Simulation summary

## orthorhombic MgB4(001) surface [Pnma], terminated by 2 B, with MgB2 beneath, from the bulk band edges
HSE06 hybrid DFT results
IP: 4.3 eV

## rhombohedral Sr6CaZr(BO3)6(11-20) surface [R-3], O-terminated, with a half layer of Sr and Sr beneath, from the bulk band edges
r2SCAN meta-GGA results
IP: 4.4 eV

## trigonal MnSnVF6(10-10) surface [P-31c], terminated by Mn (out of MnV), with a half layer of F, a half layer of F, V (out of MnV) and Sn2F4 beneath, from the bulk band edges
HSE06 hybrid DFT results
IP: 5.0 eV

## trigonal MgZn4Se5(11-20) surface [P3m1], MgZn4Se5-terminated, with MgZn4Se5 beneath, from the bulk band edges
r2SCAN meta-GGA results
IP: 5.9 eV

## tetragonal AgHg2InS4(101) surface [I-42m], terminated by a half layer of Ag, with S beneath, from the bulk band edges
r2SCAN+rVV10 results
IP: 5.9 eV

## orthorhombic Sr2RuO5(100) surface [Pnma], terminated by 2 O, with Sr (out of SrRu), O, Ru (out of SrRu) and SrO beneath, from the bulk band edges
HSE06 hybrid DFT results
IP: 5.0 eV

## tetragonal Sr2CuO2(CO3) [I4/m], (101) surface plane, O-terminated, with 2 Sr, O and O3C beneath, from the bulk band edges
HSE06 hybrid DFT results
IP: 4.6 eV

## orthorhombic Ca2ZrS4(010) surface [Pbam], S-terminated, with Zr beneath, from the bulk band edges
r2SCAN meta-GGA results
IP: 6.2 eV

## triclinic HfZr3O8(112) surface [P-1], terminated by 2 O, with 2 O and 2 O beneath, from the bulk band edges
HSE06 hybrid DFT results
IP: 7.8 eV

## tetragonal Ir4Ge5(104) surface [P-4c2], Ge-terminated, with Ge and Ge beneath, from the bulk band edges
r2SCAN meta-GGA results
IP: 4.7 eV

## monoclinic Ca2InNbO6(001) surface [P21/c], Ca2O2-terminated, with 2 O beneath, from the bulk band edges
r2SCAN meta-GGA results
IP: 5.2 eV

## rhombohedral perovskite CsGeCl3(11-20) surface, Cl-terminated, with CsGeCl beneath, from the bulk band edges
r2SCAN+rVV10 results
IP: 5.1 eV

## triclinic Gd3BiO7(010) surface [P-1], O-terminated, with O and 2 O beneath, from the bulk band edges
HSE06 hybrid DFT results
IP: 6.8 eV

## Cu2HgSiSe4 [I-42m], (101) surface, ending in half a plane of Hg over Se, from the bulk band edges
r2SCAN meta-GGA results
IP: 4.8 eV

## monoclinic Ge2SeS(001) surface [P21/m], Ge-terminated, with S beneath, from the bulk band edges
HSE06 hybrid DFT results
IP: 5.0 eV
measured: Ge2SeS (alloy, Pnma): ionisation energy 5.6 eV (XPS)

## monoclinic BaPd2Se4(201) surface [P21/m], terminated by 3 Se, with BaPdSe beneath, from the bulk band edges
r2SCAN+rVV10 results
IP: 5.3 eV

## MgGaF5 [C2221], (010) surface, ending in half a plane of F over Ga, from the bulk band edges
HSE06 hybrid DFT results
IP: 13.5 eV

## triclinic Ca4GeN4(-113) surface [P-1], CaN-terminated, with Ca3GeN3 beneath, from the bulk band edges
HSE06 hybrid DFT results
IP: 3.8 eV

## hexagonal LaCuO2(10-12) surface [P63/mmc], terminated by a half layer of O, with a half layer of O and CuO beneath, from the bulk band edges
HSE06 hybrid DFT results
IP: 5.4 eV

## rhombohedral BaB2S4(10-14) surface [R-3c], S-terminated, with Ba beneath, from the bulk band edges
HSE06 hybrid DFT results
IP: 6.7 eV

## cubic Ti6Ga2O(111) surface [Fm-3m], Ti3Ga-terminated, with Ti3Ga beneath, from the bulk band edges
HSE06 hybrid DFT results
IP: 4.7 eV

## C5H6N3NaO7 [P21/m], (100) surface, ending in 2 H over H2O4, from the bulk band edges
r2SCAN+rVV10 results
IP: 6.2 eV

## monoclinic C12H8Ca2O6(011) surface [P21/c], terminated by O (out of HO), with H, H (out of HO) and O beneath, from the bulk band edges
HSE06 hybrid DFT results
IP: 6.0 eV

## orthorhombic Mg2CdZn2Se5(010) surface [Imm2], ZnSe-terminated, with CdSe beneath, from the bulk band edges
r2SCAN+rVV10 results
IP: 6.1 eV